Computed values

Q: What does r2SCAN give for NiAuSn4 in P21/c?
A: The average volume per atom is 23.2 Å3/atom.

Task: estimate the DD-RSH-CAM result for the point defect Al_Zn in cubic Cs2MnZnF6 (cesium manganese zinc fluoride) in Fm-3m (1 in 4) (remark: doubtful: the moment doesn't fit the electron count, so bands are partly filled on this k-mesh).
Answer: calculated largest energy gap near the Fermi level 6.859 eV, calculated E_LUMO − E_HOMO 0.000 eV, total spin moment per cell 20.75 μB and largest atomic spin magnetic moment 4.621 μB

Q: What does LDA give for a neutral C interstitial in SrIr2GaSn in P4/nmm (30-atom cell)?
A: The DOS within ~0.4 eV of E_F is 0.466 states/eV per atom.

Task: estimate the PET-MAD-S 1.6 (machine-learned potential) result for the point defect V_C^× in rhombohedral Y5C (yttrium carbide) in R-3m (24-atom cell, Y-rich).
Answer: defect formation enthalpy ΔH_f 0.41 eV

Q: What does CAM-B3LYP give for β-HgS?
A: The calculated largest energy gap near the Fermi level is 2.780 eV and the calculated E_LUMO − E_HOMO is 2.780 eV.
Experimentally, HgS (F-43m) has an optical gap of 0.54 eV (film, absorption edge from transmission and reflection).

Q: What does r2SCAN+rVV10 give for the (101) facet of tetragonal intermetallic Sc5PtNi4 in P4/mmm (9.3 Å film)?
A: The electron work function is 3.79 eV.

Task: estimate the HSE06 result for BeCdHgS3 in P3m1.
Answer: average volume per atom 21.8 Å3/atom

Q: What does r2SCAN give for monoclinic ordered Cd0.875Hg0.125Se0.875Te0.125 in Cm?
A: The a-axis lattice constant is 29.58 Å, the unit-cell parameter b is 4.383 Å and the unit-cell parameter c is 7.582 Å.